DFT results

Q: What does HSE12s give for tetragonal Sn2Cu2Y [P4/nmm, #129] (biaxial ε∥ = -2%, (001) plane)?
A: The density of states within about 0.2 eV of the Fermi level is 0.294 states/eV per atom and the mean in-plane stress, positive in tension is -1.922 GPa.

Task: estimate the r2SCAN+SOC result for cubic ZnFeMnMo [F-43m, #216] (constrained to the MoMnFeAl lattice) (remark: doubtful).
Answer: density of states within about 0.2 eV of the Fermi level 0.461 states/eV per atom, largest spin moment on one atom 3.161 μB and largest orbital moment on one atom, in size 0.051 μB

Q: What does GGA-PBEsol give for monoclinic PtTi2ZrSi4 [Pm, #6] (biaxial ε∥ = +0.8%, (001) plane)?
A: The density of states within about 0.2 eV of the Fermi level is 0.597 states/eV per atom, the energy relative to the unstrained cell is 1.101 meV/atom and the mean in-plane stress, positive in tension is 1.352 GPa.

Q: What does r²SCAN give for TaIrCo4 [F-43m] (+0.75% biaxial strain in the (001) plane)?
A: The density of states within about 0.2 eV of the Fermi level is 0.903 states/eV per atom, the spin polarisation near the Fermi level is -57.44 % and the largest spin moment on one atom is 1.938 μB.

Q: What does WC give for rhombohedral BiSn2Au [R-3m, #166]?
A: The density of states within about 0.2 eV of the Fermi level is 0.488 states/eV per atom and the mean Fermi velocity is 8.889 10⁵ m/s.

Q: What does optB88-vdW give for cubic IrCr3 [Pm-3n, #223] (at 15 GPa)?
A: The density of states within about 0.2 eV of the Fermi level is 1.405 states/eV per atom.

Q: What does LAK give for tetragonal IrMoNb2 [P4/mmm, #123]?
A: The density of states within about 0.2 eV of the Fermi level is 0.698 states/eV per atom and the mean Fermi velocity is 4.334 10⁵ m/s.

Task: estimate the HISS result for triclinic RuOsZr8 [P-1, #2].
Answer: density of states within about 0.2 eV of the Fermi level 0.850 states/eV per atom

Q: What does GGA-PBEsol give for hexagonal PdSe [P6_3/mmc, #194]?
A: The density of states within about 0.2 eV of the Fermi level is 0.485 states/eV per atom, the mean Fermi velocity is 4.694 10⁵ m/s, the shear modulus (Hill average) is 13.57 GPa, the Young's modulus (Hill average) is 39.38 GPa, the elastic constant C11 is 147.8 GPa and the elastic constant C12 is 136.3 GPa.

Q: What does GGA-PBEsol give for Zr2Ir2Al3Ga [Cm]?
A: The density of states within about 0.2 eV of the Fermi level is 0.501 states/eV per atom.

Task: estimate the GGA-PBEsol result for cubic InGe [F-43m, #216].
Answer: density of states within about 0.2 eV of the Fermi level 0.658 states/eV per atom, mean Fermi velocity 7.096 10⁵ m/s, elastic constant C11 43.60 GPa, elastic constant C12 47.54 GPa and elastic constant C44 -1.11 GPa

Q: What does WC+SOC give for antiperovskite InLa3N (biaxial ε∥ = +3%, (001) plane)?
A: The density of states within about 0.2 eV of the Fermi level is 0.555 states/eV per atom.

Task: estimate the vdW-DF2 result for cubic Co4N [Pm-3m, #221] (at 16 GPa).
Answer: density of states within about 0.2 eV of the Fermi level 1.430 states/eV per atom, spin polarisation near the Fermi level -76.85 % and largest spin moment on one atom 1.879 μB
As measured, Co4N (Pm-3m) has an ordered moment of 1.75 μB (film, for Co, 17 K, polarised neutron reflectivity at 0.5 T).

Q: What does r²SCAN give for hexagonal CdAu5 [P-62m, #189] (constrained to the Au5Zn lattice)?
A: The density of states within about 0.2 eV of the Fermi level is 0.258 states/eV per atom.

Q: What does GGA-PBEsol give for Nb5Te4 [I4/m] (+2.25% shear strain between [001] and [100])?
A: The density of states within about 0.2 eV of the Fermi level is 0.586 states/eV per atom, the energy relative to the unstrained cell is 2.296 meV/atom and the shear stress is 1.539 GPa.

Task: estimate the r²SCAN result for tetragonal CuNiCo [P4/nmm, #129].
Answer: density of states within about 0.2 eV of the Fermi level 0.707 states/eV per atom, spin polarisation near the Fermi level -55.84 % and largest spin moment on one atom 1.918 μB

Task: estimate the GGA-PBEsol result for hexagonal TlZr2N [P6_3/mmc, #194].
Answer: density of states within about 0.2 eV of the Fermi level 0.427 states/eV per atom

Task: estimate the HISS+SOC result for orthorhombic Zn3AuSr4 [Pmm2, #25] (biaxial ε∥ = -1%, (001) plane).
Answer: density of states within about 0.2 eV of the Fermi level 0.641 states/eV per atom

Task: estimate the optPBE-vdW result for tetragonal Ni2CoWGe2 [P4mm, #99].
Answer: density of states within about 0.2 eV of the Fermi level 1.091 states/eV per atom, spin polarisation near the Fermi level -27.49 % and largest spin moment on one atom 0.745 μB

Task: estimate the sX-LDA result for hexagonal InSc2Te [P6_3/mmc, #194] (constrained to the Sc2InSe lattice).
Answer: density of states within about 0.2 eV of the Fermi level 0.498 states/eV per atom

Q: What does GGA-PBEsol give for Pd3Bi [I4/mmm]?
A: The density of states within about 0.2 eV of the Fermi level is 0.416 states/eV per atom, the mean Fermi velocity is 5.386 10⁵ m/s, the shear modulus (Hill average) is 31.69 GPa, the Young's modulus (Hill average) is 88.88 GPa, the elastic constant C11 is 175.8 GPa and the elastic constant C12 is 140.0 GPa.

Q: What does GGA-PBEsol give for LaHfP2 [R-3m]?
A: The density of states within about 0.2 eV of the Fermi level is 0.366 states/eV per atom, the mean Fermi velocity is 6.478 10⁵ m/s, the shear modulus (Hill average) is 65.55 GPa, the Young's modulus (Hill average) is 164.7 GPa, the elastic constant C11 is 189.3 GPa and the elastic constant C12 is 54.42 GPa.

Q: What does rMS-RPBEl give for tetragonal GaPt4Mg3 [P4/mmm, #123]?
A: The density of states within about 0.2 eV of the Fermi level is 0.272 states/eV per atom.

Q: What does GGA-PBEsol give for Ca3YPt4 [I4/mmm] (-0.75% uniaxial strain along [001])?
A: The density of states within about 0.2 eV of the Fermi level is 0.311 states/eV per atom, the energy relative to the unstrained cell is 0.275 meV/atom and the uniaxial stress, positive in tension is -0.571 GPa.